{"compound": "Sb2O3", "space_group": "#43", "method": "PET-OMat-S (machine-learned potential)", "volume per atom [Å^3/atom]": 25, "measured": "Sb2O3 (Fd-3m): volume = 17.10 Å³/atom (diffraction)"}
{"compound": "HP-Bi2O3", "system": "+0.8% biaxial strain in the (0001) plane", "method": "r²SCAN0+SOC", "volume per atom [Å^3/atom]": 16, "measured": "unstrained Bi2O3 (P-421c): volume = 16.91 Å³/atom (diffraction)"}
{"compound": "HfPdAl2", "space_group": "#123", "method": "N12", "volume per atom [Å^3/atom]": 16}
{"compound": "Sn4SiGe3", "space_group": "#8", "system": "+0.5% uniaxial strain along [001]", "method": "r²SCAN+rVV10", "volume per atom [Å^3/atom]": 28}
{"compound": "YPd2Sn", "space_group": "Fm-3m", "system": "at 5 GPa", "method": "HSEsol", "volume per atom [Å^3/atom]": 18, "measured": "YPd2Sn (Fm-3m) at ambient pressure: volume = 18.81 Å³/atom (diffraction)"}
{"compound": "TaMo7", "space_group": "#229", "method": "LDA", "volume per atom [Å^3/atom]": 15}
{"compound": "ZnMg3", "space_group": "#187", "method": "r2SCAN", "volume per atom [Å^3/atom]": 20}
{"compound": "Sc2NO", "space_group": "#166", "method": "HSE06", "volume per atom [Å^3/atom]": 11}